Calculated properties

AgCuZnSiTe₄ in Pc, no. 7 | HSE06 | theoretical least direct gap 1.15 eV | theoretical band gap with spin-orbit coupling 0.98 eV | energy above competing phases 17 meV/atom
Ca₄PrTb₃Al₄Te₁₆ in P1, no. 1 | HSE06 (remark: 4f levels left out) | theoretical least direct gap 2.00 eV | theoretical band gap with spin-orbit coupling 1.65 eV
CsY₃F₁₀ in Fm3̄m, no. 225 | r²SCAN | theoretical least direct gap 7.98 eV
Ba₂CeThO₆ in P2₁/c, no. 14 | HSE06 | theoretical least direct gap 4.11 eV
Cd₃B₄O₉ in Cmm2, no. 35 | HSE06 | theoretical least direct gap 4.46 eV | theoretical band gap with spin-orbit coupling 4.26 eV | density 5.92 g/cm³ | energy above competing phases 128 meV/atom
germanium monosulfide in P4̄2₁m, no. 113 | r²SCAN | theoretical least direct gap 1.13 eV [measured: GeS (Pnma): smallest direct gap 1.59 eV (single crystal, 295 K, photoreflectance)]
cubic SrVO₃ | HSE06 | theoretical least direct gap 2.23 eV | density 5.48 g/cm³ | energy above competing phases 45 meV/atom
CuAlI₄ in P4̄2c, no. 112 | HSE06 | theoretical least direct gap 3.88 eV | theoretical band gap with spin-orbit coupling 3.66 eV | density 4.24 g/cm³ | energy above competing phases -23 meV/atom
CdInF₃ in P4/nmm, no. 129 | HSE06 | theoretical least direct gap 1.66 eV | theoretical band gap with spin-orbit coupling 1.31 eV
Ca3WO6 in P21/c | HSE06 | theoretical least direct gap 4.90 eV
barium metaniobate in P3̄, no. 147 | HSE06 | theoretical least direct gap 5.62 eV | theoretical band gap with spin-orbit coupling 5.41 eV | density 4.95 g/cm³ | energy above competing phases -66 meV/atom [measured: BaNb2O6 (phase not stated): density 5.44 g/cm³; BaNb2O6 (C2221): band gap 3.84 eV (powder, diffuse reflectance)]
nickel tantalate in P4₂/mnm, no. 136 | HSE06 | theoretical least direct gap 4.51 eV
wurtzite-derived Zn₂PN₃ | HSE06 | theoretical least direct gap 4.97 eV
NiTiF₈ in P4̄2₁m, no. 113 | HSE06 | theoretical least direct gap 3.42 eV
Nd₄Si₂O₇Te₂Se in I4₁/amd, no. 141 | r²SCAN (remark: 4f levels left out) | theoretical least direct gap 2.67 eV
KTeO3F in P21/c | HSE06 | theoretical least direct gap 4.45 eV | theoretical band gap with spin-orbit coupling 4.44 eV
tungsten trioxide in P2₁/c, no. 14 | r2SCAN+U | theoretical least direct gap 3.30 eV [measured: WO3 (monoclinic I (γ-WO3), P21/c): band gap 2.71 eV (powder, quasi-cubic crystals, mixed {002}, {200}, {020} facets)]
TaVO5 in Pnma | r²SCAN | theoretical least direct gap 2.58 eV
La₆WO₁₂ in R3̄, no. 148 | r²SCAN | theoretical least direct gap 3.62 eV
Sr₃PtTi₂O₉ in P3̄c1, no. 165 | HSE06 | theoretical least direct gap 3.45 eV | theoretical band gap with spin-orbit coupling 3.31 eV
SrPdO₃ in Pbca, no. 61 | HSE06 | theoretical least direct gap 3.51 eV
Ba₄Lu₃HO₇Br₂ in I4mm, no. 107 | HSEsol | theoretical least direct gap 5.17 eV | density 7.08 g/cm³ | energy above competing phases 29 meV/atom
NaCa2ReO6 in P21/c | r²SCAN | theoretical least direct gap 2.75 eV
AgMgInS3 in Cc | HSEsol | theoretical least direct gap 2.29 eV | theoretical band gap with spin-orbit coupling 2.27 eV | density 4.06 g/cm³ | energy above competing phases 31 meV/atom
LiSr₂AlAs₂Se in P2/m, no. 10 | r²SCAN | theoretical least direct gap 1.20 eV
Ba₂SrIn₂O₆ in I4/mmm, no. 139, without spin polarization | HSE06 | theoretical least direct gap 3.07 eV | density 6.28 g/cm³
LiReN₂ in P6₃/mmc, no. 194 | HSE06 | theoretical least direct gap 2.92 eV | theoretical band gap with spin-orbit coupling 0.78 eV
CaLaAlGeO₆ in R3, no. 146 | HSE06 | theoretical least direct gap 5.82 eV | theoretical band gap with spin-orbit coupling 5.68 eV
NaSnP in P6₃mc, no. 186 | HSE06 | theoretical least direct gap 1.79 eV
CsLi₂ScO₃ in Ama2, no. 40 | r²SCAN | theoretical least direct gap 4.09 eV
BaCu₂O₂ in I4₁/amd, no. 141 | HSE06 | theoretical least direct gap 2.58 eV
cesium uranate in Cmmm, no. 65 | HSE06 | theoretical least direct gap 3.96 eV